Computed values

Ge2Si [I41/amd, tetragonal] (+2% equibiaxial strain in (110)) was studied in DFT (r2SCAN), where its out-of-plane strain normal to (110) equals -1.417 %.
L12 Pt3In [Pm-3m, cubic] was studied in DFT (r2SCAN) (remark: without LO-TO splitting), where its ω_max(Γ) equals 182 cm⁻¹.
AlB2As2Sb [P3m1, trigonal] was studied in hybrid DFT (HSE06), where its unit cell dimension a equals 6.393 Å, its lattice constant b equals 3.691 Å, its unit-cell edge length c equals 9.216 Å, its density equals 4.890 g/cm³, its mean nearest-neighbor separation equals 2.204 Å and its average nearest-neighbor distance for arsenic atoms equals 2.153 Å.
BeHg3S2Se2 [Fmm2] was studied in hybrid DFT (HSE06), where its calculated energy band gap equals 1.0 eV.
NaGaSnS4 [I-4] was studied in DFT (r2SCAN), where its frequency of the lowest Γ-point optical mode (negative values denote imaginary frequencies) equals 85.30 cm⁻¹, its ε_∞ (isotropic average) equals 4.545, its long-wavelength index of refraction (isotropic average) equals 2.132 and its refractive index difference n_e − n_o equals 0.005.
CaPdAlSi2 [I-4m2] was studied in DFT (r2SCAN), where its frequency of the lowest Γ-point optical mode (negative values denote imaginary frequencies) equals 93.76 cm⁻¹.
Au2InSnBiSb [P-4m2, tetragonal] was studied in hybrid DFT (HSE06), where its calculated energy band gap equals 0.0 eV.
Ba4As2BrI [R-3m, rhombohedral] was studied in DFT-LDA, where its formation energy per atom equals -1.8 eV per atom.
AcInF6 [R-3m, rhombohedral] (under an applied pressure of 8 GPa) was studied in DFT (r2SCAN), where its mean atomic volume equals 13 Å³ per atom.
Within MGGAC, SrAl2O4 (strontium aluminate) [Pnma, orthorhombic] is found to have an electron effective mass m* of 0.67 m_e.
Ca2AgZn3 [R-3m, rhombohedral] was studied in r2SCAN+SOC, where its formation energy per atom equals -0.3 eV per atom.
Li2O [Fm-3m] (+2.4% biaxial strain in the (110) plane) was studied in HSE06+BSE, where its exciton binding energy (lowest direct state) equals 0.924 eV, its spectral position of the lowest-energy bright exciton equals 5.883 eV and its index of refraction n at a wavelength of 589 nm accounting for electron-hole attraction equals 1.820. Experiment gives unstrained Li2O (Fm-3m) a refractive index of 1.644 (at 589 nm, handbook value).